Calculated properties

Q: What does HSE06 give for Au substituting for Ag (6-fold site) in Ag4TeO4S (space group P213) (1 in 16)?
A: The calculated widest band gap in the vicinity of the Fermi level is 1.605 eV and the calculated gap between the highest occupied and lowest unoccupied levels is 1.605 eV.

Task: estimate the revPBE0 result for Cs2ZrO3 (space group Cmcm).
Answer: calculated widest band gap in the vicinity of the Fermi level 6.088 eV and calculated gap between the highest occupied and lowest unoccupied levels 6.088 eV

When undoped LuVO4 (I41/amd) is measured, the band gap is 3.76 eV (optical absorption).
Task: estimate the SCAN result for a Se_V center in lutetium orthovanadate (space group C2/c, no. 15) (substituted fraction x = 1/4) (remark: doubtful).
Answer: calculated widest band gap in the vicinity of the Fermi level 1.264 eV

Q: What does HSE06 give for a neutral Vac_O center (next to 3 Ge and 1 Mg) in Mg4Sn3Ge3O16 (space group P3m1, no. 156) (calculated in a cell of 26 atoms)?
A: The calculated widest band gap in the vicinity of the Fermi level is 3.334 eV and the calculated gap between the highest occupied and lowest unoccupied levels is 3.334 eV.

Q: What does HSE06 give for a neutral Zr_i center in Zr2N2O (space group I4/mmm, no. 139) (calculated in a cell of 25 atoms) (remark: doubtful: the moment doesn't fit the electron count, so bands are partly filled on this k-mesh)?
A: The calculated widest band gap in the vicinity of the Fermi level is 1.695 eV, the calculated gap between the highest occupied and lowest unoccupied levels is 0.000 eV, the total magnetic moment per cell is 1.5 μ_B and the highest spin moment of any atom is 0.470 μ_B.

Task: estimate the vdW-DF-C09 result for a neutral Ge interstitial in PbGe2Br6 (space group R-3m) (36-atom cell).
Answer: calculated widest band gap in the vicinity of the Fermi level 1.221 eV and calculated gap between the highest occupied and lowest unoccupied levels 0.505 eV

In experiments on Pb0.5Sr0.5TiO3 (alloy), the optical gap is 3.55 eV (film).
Q: What does HISS give for a neutral Vac_Ti center (site 2 of 2) in SrPbTi2O6 (space group C2/m, no. 12) (calculated in a cell of 40 atoms)?
A: The calculated widest band gap in the vicinity of the Fermi level is 3.203 eV and the calculated gap between the highest occupied and lowest unoccupied levels is 3.203 eV.

In the lab, undoped YTaO4 (C2/c) shows a band gap of 5.0 eV (transmittance).
Task: estimate the LDA+U+SOC result for a Mo_Ta center in M-yttrium tantalate (x_Mo = 25%) (remark: doubtful).
Answer: calculated widest band gap in the vicinity of the Fermi level 1.581 eV

Experimentally, undoped P (black phosphorus, Cmce) has a band gap of 0.3 eV (direct).
Task: estimate the HSEsol result for a Bi_P center in black phosphorus (space group Cmce, no. 64) (substituted fraction x = 1/24).
Answer: calculated widest band gap in the vicinity of the Fermi level 0.414 eV and calculated gap between the highest occupied and lowest unoccupied levels 0.414 eV

Q: What does HSE06+D3(BJ) give for a Cd_In center in InGa7Se6S2 (space group P3m1, no. 156) (substituted fraction x = 1/4)?
A: The calculated widest band gap in the vicinity of the Fermi level is 1.272 eV and the calculated gap between the highest occupied and lowest unoccupied levels is 0.000 eV.

Task: estimate the HSE06+D3(BJ) result for BaSeS (space group Cmcm, no. 63).
Answer: calculated widest band gap in the vicinity of the Fermi level 1.882 eV and calculated gap between the highest occupied and lowest unoccupied levels 1.882 eV

In the lab, ZnS (P63mc) shows a band gap of 3.91 eV (2H, 2 K, gap at Gamma).
Task: estimate the HISS result for wurtzite ZnS (space group P63mc).
Answer: calculated widest band gap in the vicinity of the Fermi level 3.991 eV and calculated gap between the highest occupied and lowest unoccupied levels 3.991 eV

Q: What does DSH give for Na6S2O9 (space group I4/mmm)?
A: The calculated widest band gap in the vicinity of the Fermi level is 7.403 eV and the calculated gap between the highest occupied and lowest unoccupied levels is 7.403 eV.

Task: estimate the PBEsol result for a neutral Na_i center in Na2ThF6 (space group P-31m, no. 162) (calculated in a cell of 27 atoms).
Answer: calculated widest band gap in the vicinity of the Fermi level 6.678 eV and calculated gap between the highest occupied and lowest unoccupied levels 0.000 eV

Q: What does HSE06 give for a neutral Vac_Sr center in Sr2MnTe2F2 (space group P-4m2, no. 115) (calculated in a cell of 28 atoms)?
A: The calculated widest band gap in the vicinity of the Fermi level is 2.172 eV, the calculated gap between the highest occupied and lowest unoccupied levels is 0.000 eV, the total magnetic moment per cell is 0.000 μ_B and the highest spin moment of any atom is 4.418 μ_B.

Q: What does HSE06 give for a neutral Vac_Ga center (site 3 of 3) in Ga3Al2As4Sb (space group Cm, no. 8) (calculated in a cell of 30 atoms)?
A: The calculated widest band gap in the vicinity of the Fermi level is 0.521 eV and the calculated gap between the highest occupied and lowest unoccupied levels is 0.000 eV.

Task: estimate the r2SCAN result for a Mo_Rh center in ZnRhF6 (space group R-3, no. 148) (substituted fraction x = 1/4).
Answer: calculated widest band gap in the vicinity of the Fermi level 0.729 eV and calculated gap between the highest occupied and lowest unoccupied levels 0.000 eV

Q: What does PBEsol give for a neutral S_Se center (site 1 of 2) in Cd4SSe2Te (space group Pma2, no. 28) (calculated in a cell of 32 atoms)?
A: The calculated widest band gap in the vicinity of the Fermi level is 0.340 eV and the calculated gap between the highest occupied and lowest unoccupied levels is 0.340 eV.

Task: estimate the r2SCAN+rVV10 result for a neutral Sn-on-S antisite (site 7 of 8) in HfSn2PtS8 (space group P3m1) (36-atom cell).
Answer: calculated widest band gap in the vicinity of the Fermi level 0.269 eV and calculated gap between the highest occupied and lowest unoccupied levels 0.136 eV

Q: What does PBEsol give for a P_S center (site 3 of 4) in Hg2Zn3S4Se (space group Cm, no. 8) (substituted fraction x = 1/20)?
A: The calculated widest band gap in the vicinity of the Fermi level is 0.569 eV and the calculated gap between the highest occupied and lowest unoccupied levels is 0.000 eV.

In the lab, NbS3 (P-1) shows a band gap of 1.0 eV (photoconduction edge).
Task: estimate the vdW-DF-cx result for NbS3-I (space group P-1).
Answer: calculated widest band gap in the vicinity of the Fermi level 0.295 eV and calculated gap between the highest occupied and lowest unoccupied levels 0.295 eV

In experiments on MgZnO2 (alloy, P63mc), the band gap is 4.5 eV (film).
Task: estimate the r2SCAN+rVV10 result for a Cl_O center (next to 5 Mg and 1 Zn) in MgZnO2 (space group C2/m, no. 12) (substituted fraction x = 1/18).
Answer: calculated widest band gap in the vicinity of the Fermi level 2.505 eV and calculated gap between the highest occupied and lowest unoccupied levels 0.000 eV

Q: What does HSE03 give for a neutral Vac_O center in a sheet of SrO4Cl2 (calculated in a cell of 28 atoms)?
A: The calculated widest band gap in the vicinity of the Fermi level is 4.265 eV and the calculated gap between the highest occupied and lowest unoccupied levels is 4.265 eV.

Task: estimate the HSE06 result for Ba4SbSe2Br (space group I4/mmm, no. 139).
Answer: calculated widest band gap in the vicinity of the Fermi level 1.033 eV and calculated gap between the highest occupied and lowest unoccupied levels 1.033 eV